| crystal | space group | system | method | remark | result | expt. |
|---|---|---|---|---|---|---|
| TlAgI2 (thallium silver iodide) | I4/mcm, No. 140 | - | r2SCAN meta-GGA | - | cell volume per atom 34.4 Å³ per atom | volume 33.30 Å³/atom (diffraction) |
| Tl2CuRhBr6 (thallium copper rhodium bromide) | Fm-3m, No. 225 | - | r2SCAN+rVV10 | - | magnetic moment per atom 0.00 μ_B/atom | - |
| PtIn intermetallic | P6/mmm, No. 191 | - | r2SCAN meta-GGA | - | formation energy -0.61 eV atom⁻¹ | - |
| pyrite-type MnTe2 | Pa-3 | - | r2SCAN+rVV10 | - | magnetic moment per atom 0.00 μ_B/atom | - |
| ZnGeF6 | P42nm, No. 102 | - | HSE06 hybrid DFT | - | calculated smallest direct band-gap energy E_g,dir 7.34 eV; mass density 4.21 g cm⁻³; formation energy ΔE_cp relative to the most competing phases 24 meV per atom | - |
| Zr2SBr2 | R-3m, No. 166 | - | r2SCAN+D3 | - | cell volume per atom 23.0 Å³ per atom | - |
| Ba(OH)2·3H2O | Pm | - | r2SCAN meta-GGA | - | calculated band gap 4.99 eV | - |
| Pr2O2(CO3) | Ama2, No. 40 | - | DFT (PBE) | 4f moments left out | magnetic moment per atom 0.00 μ_B/atom | - |
| InSBr | P21/c, No. 14 | - | r2SCAN meta-GGA | - | cell volume per atom 28.3 Å³ per atom | - |
| LiCaN (lithium calcium nitride) | Pnma, No. 62 | - | DD-r2SCANH | - | E_g^dir − E_g (DD-r2SCANH) 0.00 eV | - |
| ordered AuI0.5Br0.5 | P42cm, No. 101 | - | r2SCAN+rVV10 | - | bulk elastic modulus 19 GPa | - |
| Na3GaP2 (sodium gallium phosphide) | Ibam, No. 72 | - | r2SCAN meta-GGA | - | mass density 2.46 g cm⁻³; formation energy ΔE_cp relative to the most competing phases -2 meV per atom; cohesion energy 2.68 eV atom⁻¹ | - |
| Sb4Te3 | R-3m, No. 166 | - | DFT (PBE) | - | mass density 6.23 g cm⁻³; formation energy ΔE_cp relative to the most competing phases 4 meV per atom; cohesion energy 2.66 eV atom⁻¹; DOS(E_F) 0.032 per eV per atom | - |
| Sr3Al2C12 (strontium aluminum carbide) | P-6m2, No. 187 | element: Al | r2SCAN+rVV10 | - | V_zz(Al) 2.02 10²¹ V/m²; EFG asymmetry parameter η at Al 0.00; C_Q(²⁷Al) 7.14 MHz; ν_NQR of the highest-frequency ²⁷Al line 2.14 MHz | - |
| Ti2BN | Cmcm, No. 63 | - | r2SCAN meta-GGA | - | cell volume per atom 10.1 Å³ per atom | - |
| FePa2O6 (iron protactinium oxide) | Immm, No. 71 | - | r2SCAN+U | - | cell volume per atom 12.4 Å³ per atom | - |
| KCuZnTe2 (potassium copper zinc telluride) | I-4m2, No. 119 | - | DFT (PBE) | - | cell volume per atom 28.0 Å³ per atom | - |
| BaSmIr intermetallic | Pbcm, No. 57 | - | r2SCAN meta-GGA | - | formation energy -0.53 eV atom⁻¹ | - |
| UAs (uranium arsenide) | R-3m, No. 166 | - | r2SCAN meta-GGA | - | cell volume per atom 25.7 Å³ per atom | UAs (Fm-3m): volume 23.96 Å³/atom (diffraction) |
| K2PtI4 (potassium platinum iodide) | P4/mmm, No. 123 | - | r2SCAN meta-GGA | - | magnetic moment per atom 0.00 μ_B/atom | - |
| BaAlSi5O2N7 | P1 | - | r2SCAN meta-GGA | - | formation energy -1.75 eV atom⁻¹ | - |
| TiNiSi-type LaPtSn | Pnma | - | r2SCAN meta-GGA | - | G 37 GPa; modulus of elasticity 99 GPa | - |
| TiZn2 intermetallic | P63/mmc, No. 194 | - | DFT (PBE) | - | magnetic moment per atom 0.40 μ_B/atom | - |
| chalcopyrite LiAlTe2 | - | - | an optimally tuned hybrid (PBE-based) | - | tuned short-range Hartree–Fock exchange fraction 40.4 %; ⟨r²⟩ − ⟨r⟩² of the Wannier function used for tuning 2.79 Å² | - |
| HfS3 | P21/m | - | r2SCAN meta-GGA | - | magnetic moment per atom 0.00 μ_B/atom | - |
| UOs2Si2 (uranium osmium silicide) | I4/mmm, No. 139 | - | r2SCAN meta-GGA | - | largest atomic magnetic moment 2.14 μB; saturation magnetic polarisation J_s 0.00 T; absolute spin polarisation at the Fermi level 0.0 %; energy by which FM order is favored over the best competing order -5 meV per magnetic atom | - |
| K2CoPdF6 (potassium cobalt palladium fluoride) | R-3, No. 148 | - | r2SCAN+U | - | largest atomic magnetic moment 2.57 μB; saturation magnetic polarisation J_s 0.08 T; energy by which FM order is favored over the best competing order -134 meV per magnetic atom | - |
| BaCuGe (barium copper germanide) | P63/mmc, No. 194 | - | r2SCAN meta-GGA | - | calculated band gap 0.00 eV | - |
| K4PdSn4 intermetallic | I222, No. 23 | - | r2SCAN meta-GGA | - | mass density 3.77 g cm⁻³; cohesion energy 2.66 eV atom⁻¹ | - |
| Li2MoO2F | Cmc21, No. 36 | - | r2SCAN+U | - | mass density 4.58 g cm⁻³; formation energy ΔE_cp relative to the most competing phases 38 meV per atom | - |
| TcGaSi (technetium gallium silicide) | P4/nmm, No. 129 | - | r2SCAN meta-GGA | - | formation energy -0.50 eV atom⁻¹ | - |
| CoGe2 (cobalt germanide) | Cmce, No. 64 | - | r2SCAN meta-GGA | - | bulk elastic modulus 145 GPa | - |